Calculated properties

| Compound | Symmetry | Theory | Result | experiment |
|---|---|---|---|---|
| AuBe5-type ZrNi5 | - | vdW-DF2 | a-axis length 6.868 Å | a = 6.702 Å (C15b) |
| NaVSi2O6 | C2/c | revPBE+D3 | a-axis length 9.684 Å; lattice constant b 8.679 Å; lattice parameter c 5.270 Å; interaxial angle β 105.68 deg | a = 9.634, b = 8.741, c = 5.296 Å (on the paper's own axes) |
| ScMn2 Laves phase | - | BLYP | a-axis length 4.918 Å; lattice parameter c 8.275 Å | a = 5.032, c = 8.253 Å (powder) |
| orthorhombic lithium tetrahydridoborate | - | r²SCANh | a-axis length 7.190 Å; lattice constant b 4.368 Å; lattice parameter c 6.538 Å | - |
| Mn4Nb2O9 | P-3c1 | r²SCANh | a-axis length 5.294 Å; lattice parameter c 14.266 Å | a = 5.335, c = 14.32 Å (Nb2Mn4O9 type) |
| NdPt2 | Fd-3m | SCAN | a-axis length 7.684 Å | a = 7.694 Å (C15 Cu2Mg type) |
| palladium monoselenide (PdSe) | P4_2/mbc | optB88-vdW | a-axis length 11.789 Å; lattice parameter c 7.108 Å | a = 11.565, c = 6.998 Å |
| EuIrGe3 | I4mm | DFT (LDA) | a-axis length 4.347 Å; lattice parameter c 9.924 Å | a = 4.43, c = 10.041 Å (tetragonal BaNiSn3-type, powder XRD) |